Rh3Ga3Ge4 (Im-3m); r²SCAN; average volume per atom: 16.3 Å³ per atom
Pd3P2S8 (P-3m1); r²SCAN+rVV10; average volume per atom: 22.9 Å³ per atom [measured: volume = 22.54 Å³/atom (diffraction)]
TaNbC2 (P4/mmm); r²SCAN; average volume per atom: 11.2 Å³ per atom
Pd8P (P4/nmm); r²SCAN; average volume per atom: 15.0 Å³ per atom
gallium monophosphide (GaP); HSE06; average volume per atom: 20.4 Å³ per atom [measured: volume = 20.24 Å³/atom (diffraction)]
Rh6AgGe4 (P-6m2); r²SCAN; average volume per atom: 15.0 Å³ per atom
Th2N3H (P3m1); r²SCAN+rVV10; average volume per atom: 14.1 Å³ per atom
Hg4AuTe5 (Imm2), non-spin-polarized; PBE; average volume per atom: 35.4 Å³ per atom